Calculated properties

According to HSE06 hybrid DFT, Sc₄In₃N₇ [I4/mmm] has a calculated bandgap of 1.5 eV.
At the PET-OMAD-S (machine-learned potential) level, Mg₂Pt₄B [Cmmm] shows a cell volume per atom of 15 A^3/atom.
According to DFT (PBEsol), Ti₅Cr [Cmmm] has a D(E) averaged from about 0.2 eV below to about 0.2 eV above E_F of 1.297 states/eV per atom.
According to MACE-MPA-0 (machine-learned potential), GdScP2 [R-3m] has a Voigt–Reuss–Hill shear modulus of 63.55 GPa, a Hill-averaged Young's modulus of 153.3 GPa, an elastic constant C11 of 171.3 GPa, an elastic constant C12 of 41.68 GPa, an elastic constant C13 of 51.19 GPa and an elastic constant C33 of 153.0 GPa.
At the r2SCAN meta-GGA level, yttrium platinum borocarbide (YPt₂B₂C) [I4/mmm] shows a unit cell dimension a of 3.777 Å, a c-axis length of 10.81 Å, a crystal density of 11.05 g cm⁻³, a mean NN distance of 1.933 Å, a shortest center-to-vertex distance in the C coordination polyhedron of 1.473 Å and a maximum first-shell bond length around carbon of 1.473 Å. Experimentally, YPt2B2C (I4/mmm) has a = 3.79, c = 10.71 Å.
According to GFN1-xTB (tight binding), ZrPt3S4Se4 [P3m1] (at 1 GPa) (remark: doubtful: it relaxed to a cell whose proportions differ from the given one's by over 8%) has a calculated bandgap of 0.0 eV.
At the r2SCAN meta-GGA level, BaSrY₂O₅ [P1̄] (-0.75% biaxial strain in the (001) plane) shows a cell volume per atom of 17 A^3/atom.
According to r2SCAN meta-GGA, GeSi₄C₂ [R3m] (+0.5% biaxial strain in the (0001) plane) has a cell volume per atom of 14 A^3/atom.
At the DFT (PBEsol) level, YSc2Al2N5 [R3m] shows a cell volume per atom of 11 A^3/atom.
According to SG4, ScNi₄Zn [F4̄3m] (+0.75% biaxial strain in the (001) plane) has a D(E) averaged from about 0.2 eV below to about 0.2 eV above E_F of 0.656 states/eV per atom.
At the MS2 level, CaRhO₆Br [P312] shows a directionally averaged hole effective mass (harmonic mean) of 1.819 m₀.
According to r²SCAN+D3(BJ), kawazulite (Bi₂Te₂Se) (+1.5% uniaxial strain along [11-20]) has a cell volume per atom of 33 A^3/atom.